Calculated properties

crystal  symmetry  case  theory  remark  result  observed
CoPO4  Pnma  Mg substituting for Co, 1 in 8  DFT (r2SCAN)  not the ground state  lattice parameter a 9.619 Å; lattice constant b 5.838 Å; c 4.820 Å; mean dopant–neighbour distance over the 6 closest atoms 2.085 Å; change in cell volume per atom 0.339 %  -
CoAuIn3  P3m1  (11-20) surface, 6.7 Å film  DFT (PBEsol)  -  work function 4.41 eV  -
hexagonal zirconium(II) oxide  -  -  MACE-MPA-0 (machine-learned potential)  -  atomic volume 13.1 A^3/atom  ZrO (Fm-3m): volume 12.33 Å³/atom (diffraction)
GaV2C MAX phase  -  Y dopant on a vanadium site (Y_V), 6.25% Y doping  MVS  -  electronic DOS in a window of about ±0.4 eV centered on the Fermi energy 0.528 states/eV per atom  -
tetragonal ordered Hf0.5Ti0.5N  I4_1/amd, no. 141  -  DFT (LDA)  -  lowest ω_opt(Γ) (< 0 if imaginary) 146.3 cm^-1  -
trigonal CaMg2PBi  P3m1, no. 156  -  DFT (PBEsol)  doubtful  effective mass of electrons 0.36 m_e  -
triclinic SnZnZrMg  P-1, no. 2  -  DFT (r2SCAN)  -  atomic volume 19.5 A^3/atom  -
HfVSi2O7  C2  Se substituting for O (site 1 of 4), 1 in 21  HLE17  -  M_tot per cell 9 μB; maximum site-projected spin moment 2.772 μB  -
hexagonal ZrSe  P6_3/mmc, no. 194  -  PET-OMat-S (machine-learned potential)  -  single-crystal elastic constant C44 118.3 GPa; Voigt-Reuss-Hill Poisson ratio ν_VRH 0.216; polycrystalline longitudinal elastic wave velocity vl 5.784 km/s; polycrystalline transverse sound velocity 3.482 km/s; Debye temperature derived from elastic moduli 422.5 K  -
chalcopyrite silver indium ditelluride  -  W dopant on an In site (W_In), 1 out of 8  MS0  -  M_tot per cell 1.071 μB; maximum site-projected spin moment 0.710 μB  -
L12 SnPd3  Pm-3m, no. 221  Pb dopant on a Sn site (Pb_Sn), 1 out of 8  hybrid DFT (HSE06)  -  calculated energy of the lowest unoccupied state relative to the highest occupied state 0.000 eV  -
Ba2Pd4As3Bi  C222  -  hybrid DFT (HSE06)  -  electronic DOS in a window of about ±0.4 eV centered on the Fermi energy 0.444 states/eV per atom  -
tetragonal Al2Ni2Sc  P4/nmm, no. 129  Ta dopant on a Sc site (Ta_Sc), 1 out of 8  r²SCAN+SOC  -  electronic DOS in a window of about ±0.4 eV centered on the Fermi energy 0.629 states/eV per atom  -
monoclinic ZnHg4CdS6  Cm, no. 8  (010) face, thickness t = 6.1 Å  hybrid DFT (HSE06)  -  specific surface energy 0.26 J/m^2  -
MnP-type platinum monosilicide  -  Cu dopant on a Pt site (Cu_Pt), 25% Cu doping  BEEF-vdW  -  electronic DOS in a window of about ±0.4 eV centered on the Fermi energy 0.300 states/eV per atom  -
orthorhombic Sc3YAs4  Cmmm, no. 65  -  DFT (r2SCAN)  -  atomic volume 21.6 A^3/atom  -
monoclinic Cd2P3I  C2/c, no. 15  (010) face, thickness t = 4.6 Å  hybrid DFT (HSE06)  -  electron affinity 3.75 eV  -
orthorhombic ordered MnSi1.5Ge0.5  Amm2, no. 38  -  MS0  doubtful: it includes the strain energy of another functional's geometry  formation energy per atom -0.03 eV per atom  -
orthorhombic ordered Hf2Sb0.5As0.5  Cmcm, no. 63  -  SG4  doubtful: it includes the strain energy of another functional's geometry  Hf2As–Hf2Sb mixing energy (I4/mmm endmembers as reference) 36.78 meV atom⁻¹  -
hexagonal AuCa6Sb2  P-62m, no. 189  (10-10) face, thickness t = 21.3 Å  PET-OMat-S (machine-learned potential)  -  specific surface energy 0.44 J/m^2  -
tetragonal AgPd3Hf2  P4mm, no. 99  neutral interstitial C (C_i), 24 atoms/cell  DFT (r2SCAN)  -  maximum atomic displacement in the host lattice 0.225 Å  -
α-tellurium(IV) oxide  P4_12_12, no. 92  Ag dopant on a Te site (Ag_Te), 1 out of 16  DFT (r2SCAN)  -  M_tot per cell 1 μB; maximum site-projected spin moment 0.107 μB  -
orthorhombic ordered TiAuAl0.25In0.75  Imm2, no. 44  -  SevenNet-0 (machine-learned potential)  -  polycrystalline transverse sound velocity 1.506 km/s; Debye temperature derived from elastic moduli 193.9 K  -
rhombohedral Sn4AuNi2  R-3m, no. 166  Zn dopant on an Au site (Zn_Au), 1 out of 4  hybrid DFT (HSE06)  -  electronic DOS in a window of about ±0.4 eV centered on the Fermi energy 0.310 states/eV per atom  -
orthorhombic Nb2Hf2CN2  Imm2, no. 44  (100) face, thickness t = 11.0 Å  r²SCAN+SOC  -  electronic DOS in a window of about ±0.2 eV centered on the Fermi energy 0.416 states/eV per atom  -
rhombohedral AlGa4N2P3  R3m, no. 160  (11-20) face, thickness t = 7.2 Å  SCAN+rVV10  -  electron affinity 4.28 eV  -
cubic CoRuSc2  Fm-3m, no. 225  (110) face, thickness t = 6.6 Å  AM05  -  electronic DOS in a window of about ±0.2 eV centered on the Fermi energy 1.329 states/eV per atom  -
cubic InFe2Nb  Fm-3m, no. 225  neutral antisite In on the Fe sublattice (In_Fe), 32 atoms/cell  OFR2  doubtful  electronic DOS in a window of about ±0.4 eV centered on the Fermi energy 0.469 states/eV per atom; spin polarization around the Fermi energy 6.54 %; M_tot per cell 1.101 μB; maximum site-projected spin moment 1.770 μB  -
Ba2AuCu  Amm2  (010) surface, 11.3 Å film  DFT (PBEsol)  -  mean nearest-neighbour distance 2.951 Å; distance between the top and bottom atomic planes of the slab 9.080 Å; shortest interatomic distance 2.630 Å  -
IrPt3Ge4  Pm  neutral Pt vacancy (site 1 of 3), 32-atom cell, from the pure elements  r²SCAN-L  doubtful: it includes the strain energy of another functional's geometry  formation energy E_f 0.91 eV  -
Ge9S9AsSe8  -  freestanding sheet, dopants on mutually distant sites  hybrid DFT (HSE06)  -  electronic DOS in a window of about ±0.4 eV centered on the Fermi energy 0.003 states/eV per atom  -
orthorhombic MnTi2CrZr2  Cmcm, no. 63  -  HISS  doubtful: it relaxed to a cell whose proportions differ from the given one's by over 8%  atomic volume 17.0 A^3/atom  -